First-principles data

Cu4SiGeTe6 (space group Cm, monoclinic) by HSE06 → volume per atom 27 A^3/atom
rock salt InAs by GFN1-xTB (tight binding) → volume per atom 19 A^3/atom; vs experimental value: InAs (F-43m): volume = 27.79 Å³/atom (diffraction)
TaV3Ir2Co4 (space group Amm2, orthorhombic) by r²SCAN → volume per atom 13 A^3/atom
La4CoPd (space group P2/m, monoclinic) by SOGGA → volume per atom 28 A^3/atom
AgO (space group C2/c) by MACE-MPA-0 (machine-learned potential) → volume per atom 16 A^3/atom; vs experimental value: volume = 13.31 Å³/atom (diffraction)
Ag2Cu3Al (space group P2/m) by r²SCAN → volume per atom 14 A^3/atom
CoAl (space group P2_13, cubic) by r2SCAN+rVV10 → volume per atom 12 A^3/atom
Np2Se5 (space group P4_2/nmc, tetragonal) by MACE-MPA-0 (machine-learned potential) → volume per atom 23 A^3/atom; vs experimental value: volume = 22.57 Å³/atom (100 K, diffraction)